Computed values

C11H17NSe3 in P1 by TASK → calculated direct band gap 3.210 eV
CdI2-type SiS2 in P-3m1 by DD-RSH-CAM → calculated direct band gap 3.146 eV
Al2SbP in I-42d by DFT-PBEsol → calculated direct band gap 0.657 eV
Cs5AgO2Te in P4/mmm by PBE0 → calculated direct band gap 2.941 eV
tetragonal HgCdMg2Te4 in No. 82, -3% (001) biaxial strain by TASK → calculated direct band gap 2.254 eV
tetragonal K2LuLaF8 in No. 123 by PBEsol+D3(BJ) → calculated direct band gap 6.376 eV
orthorhombic iodine pentafluoride in No. 36 by GLLB-SC → calculated direct band gap 7.564 eV
monoclinic Mg6Te5Se in No. 12 by DFT-HSE06 → calculated direct band gap 1.173 eV
CO2 in P42/mnm, at 4 GPa by PBEsol+D3(BJ) → calculated direct band gap 7.162 eV
trigonal SnTlSbBr6 in No. 149, -3.6% (0001) biaxial strain by DFT-HSE06 → calculated direct band gap 2.631 eV, strain energy 7.105 meV per atom, ⟨σ_∥⟩ (tension positive) -0.779 GPa
monoclinic Ge4SeTe3 in No. 6, uniaxially strained by -0.8% along [100] by HSE12s → calculated direct band gap 0.564 eV
tetragonal pentaerythritol (C5H12O4) by DD-RSH-CAM → calculated direct band gap 9.753 eV
triclinic Be4Cd2Se3S3 in No. 1 by DFT-PBEsol → calculated direct band gap 2.552 eV
orthorhombic CSe in No. 62 by HSE06+D3 → calculated direct band gap 4.220 eV
RbCuF6 in R-3 by B1WC → calculated direct band gap 2.546 eV
triclinic C16H4Cl4N4 in No. 2, at 4 GPa by DSH → calculated direct band gap 2.846 eV
orthorhombic carbon disulfide in No. 60 by HISS → calculated direct band gap 4.465 eV, m_h* (harmonic average over directions) 1.336 m₀
monoclinic HfSSe in No. 12, at 3 GPa by HSE06+D3(BJ) → calculated direct band gap 1.198 eV
trigonal Al3In3P2As4 in No. 156, -1.5% (0001) biaxial strain by rSCAN → calculated direct band gap 1.025 eV
triclinic C4H4GaI3N2 in No. 2 by SCAN0 → calculated direct band gap 4.286 eV
rhombohedral cadmium hafnate in No. 148, at the lattice parameters of CaHfO3 by DFT-r2SCAN → calculated direct band gap 3.558 eV
monoclinic TaCa2N3 in No. 12 by TASK → calculated direct band gap 2.298 eV
wurtzite-derived Mg2PN3, uniaxially strained by -1.2% along [010] by mTASK → calculated direct band gap 6.516 eV
orthorhombic Mn2CaO5 in No. 59, uniaxially strained by +3% along [001] by DFT-PBEsol → calculated direct band gap 0.658 eV
hexagonal LiO in P63/mmc, -1.5% biaxial strain in the (10-10) plane by ωB97X → calculated direct band gap 10.24 eV, strain energy 3.602 meV per atom, ⟨σ_∥⟩ (tension positive) -2.922 GPa; vs measured: unstrained LiO (P63/mmc): optical gap = 3.0 eV (powder, 295 K, UV/Vis diffuse reflectance)
Be2SnSiPAs3 in P1 by DFT-HSE06 → calculated direct band gap 1.683 eV
trigonal Mg2Pb4Se5Te in No. 164, (11-20) plane strained biaxially by +2.4%, remaining dimensions unchanged by TPSS → calculated direct band gap 0.654 eV
pyrochlore lanthanum zirconate by DFT-HSE06 → calculated direct band gap 5.662 eV
ZnB4O7 in Cmcm by DFT-HSE06 → calculated direct band gap 7.794 eV
monoclinic HfCaNa2Te4 in No. 10, +2% (010) biaxial strain by DFT-PBEsol (remark: doubtful: the gap is so narrow that the bands may be crossed or inverted) → calculated direct band gap 0.066 eV
rhombohedral C3H12GaN in No. 160 by M06 → calculated direct band gap 7.428 eV
CTe2 in Pbcn by DD-PBE0 → calculated direct band gap 1.866 eV